First-principles data

Calculations on Cu2AgMg [P4/mmm, #123] with r2SCAN yield a formation energy of 0.0 eV per atom.
With PBEsol, we obtain for Au2TaScCa [I-4m2, #119] (remark: doubtful) a phonon-limited resistivity at 300 K of 163 μΩ cm.
Calculations on RbBrF2 [R-3m, #166] (-0.75% biaxial strain in the (0001) plane) with HSE06 yield a volume of 28 Å³ per atom.
Calculations on Cu3Pt2 [R-3m, #166] with LDA yield a volume of 13 Å³ per atom.
With LDA, we obtain for Ga2AgZr [P4/mmm, #123] (remark: doubtful) a mean Fermi velocity of 6.191 10⁵ m/s.
With PBEsol, we obtain for Ca2SrN2 [P-3m1, #164] a bulk modulus of 69 GPa.
With PET-OMAD-S (machine-learned potential), we obtain for AlWTaTi [F-43m, #216] a volume of 16 Å³ per atom.
Calculations on La2NbVO8 [I-4m2] with r2SCAN yield a mean lattice thermal conductivity at 300 K of 5.619 W/(m K), a lattice thermal conductivity across the c axis at 300 K of 5.125 W/(m K), a lattice thermal conductivity along the c axis at 300 K of 6.608 W/(m K) and a mean lattice thermal conductivity at 300 K with a single isotope of each element of 5.622 W/(m K).
With HISS, we obtain for PtPdS4Cl4 [P-1, #2] (remark: doubtful: it includes the strain energy of another functional's geometry) an energy of mixing from PtS2Cl2 and PdS2Cl2 in the C2/m structure of 0.544 meV/atom.
With PBEsol, we obtain for AlIn3As3Sb [Pmm2, #25] (remark: doubtful: the gap is so narrow that the bands may be crossed or inverted) a calculated smallest direct gap of 0.019 eV.
With TASK, we obtain for SnPb2S2Te [P-3m1, #164] (remark: doubtful) an electron effective mass of 0.17 electron masses.
Calculations on Pb3Sr2BaSeS5 [Cm, #8] with PET-MAD-S 1.6 (machine-learned potential) yield a bulk modulus of 49 GPa.
With r2SCAN, we obtain for AlGa3PAs3 [Amm2, #38] (+1.5% biaxial strain in the (001) plane, other dimensions held) a lowest optical phonon at the zone centre (negative if imaginary) of 67.93 cm⁻¹.
With r²SCAN+D3(BJ)+SOC, we obtain for AlGa4AuSb6 [P3m1, #156] a volume of 28 Å³ per atom.
Calculations on Mo4NbW [P-3m1, #164] with HISS yield a lowest optical phonon at the zone centre (negative if imaginary) of 178.8 cm⁻¹.
With r2SCAN, we obtain for Mg4P6Sb12S [I-43m, #217] a volume of 32 Å³ per atom.
Calculations on CaSrMgMoO6 [F-43m] with PBEsol yield an electron effective mass of 1.00 electron masses.
With CAM-B3LYP, we obtain for Ta2BaAs2O11 [R-3m, #166] (+2.4% biaxial strain in the (11-20) plane, other dimensions held) a calculated smallest direct gap of 7.452 eV.
With r²SCAN+D4, we obtain for hexagonal InGaO3 [P63/mmc] (-2.25% uniaxial strain along [11-20], other dimensions held) an energy relative to the unstrained cell of 5.675 meV/atom and a uniaxial stress, positive in tension of -7.213 GPa.
Calculations on InLuB2O6 [R-3, #148] with LDA yield a hole mass (harmonic mean over directions) of 1.404 m_e, a shear modulus (Hill average) of 72.89 GPa, a Young's modulus (Hill average) of 192.2 GPa, a highest zone-centre vibration of the computed cell of 1256 cm⁻¹, a Poisson's ratio (Hill average) of 0.318 and a longitudinal speed of sound in a polycrystal of 6.515 km/s.
Calculations on SnAlSe [P4/nmm] with PBEsol (remark: without LO-TO splitting) yield a highest zone-center phonon of 190 cm⁻¹.
With r²SCAN+D3(BJ), we obtain for Zr3HfBr8 [R3m, #160] a volume of 25 Å³ per atom.
Calculations on AgAu4Ti [C2/m, #12] (on the lattice of HfAu4Ag) with PBEsol+DMFT yield a calculated band gap of 0.0 eV.
With HSE06, we obtain for Li2BaSe2 [I4/mmm, #139] (remark: doubtful) an electron effective mass of 0.48 electron masses.
Calculations on Hg2Cd2STe3 [R3m, #160] with optB88-vdW yield a formation energy of -0.3 eV per atom.
With PET-MAD-S 1.6+D3(BJ) (machine-learned potential), we obtain for Be3HgS3Se [R3m, #160] (-2% uniaxial strain along [11-20]) a volume of 17 Å³ per atom.
When Cu3SbSe4 (I-42m) is measured, the formation enthalpy is -178 kJ/mol (at 298 K, by electromotive force measurements). With PET-OMat-S (machine-learned potential), we obtain for Cu3SbSe4 [P-43m] a formation energy of -0.2 eV per atom.
In experiments on InS (Pnnm), the smallest direct gap is 2.45 eV (single crystal, 290 K, electroreflectance). Calculations on indium monosulfide [R-3m, #166] with B1WC yield a calculated smallest direct gap of 1.591 eV.
With r2SCAN, we obtain for Zr2MgN [C2/m, #12] (remark: doubtful) a calculated band gap of 0.0 eV.
Calculations on CdZn5Ni4Pd2 [I4/mmm, #139] with rev-vdW-DF2 yield a calculated band gap of 0.0 eV.
With TM, we obtain for Cs3PS3 [R3m, #160] (remark: doubtful) an electron effective mass of 0.94 electron masses.
With PBEsol, we obtain for AlInSc2N4 [P4mm, #99] (remark: without LO-TO splitting) a highest zone-center phonon of 737 cm⁻¹.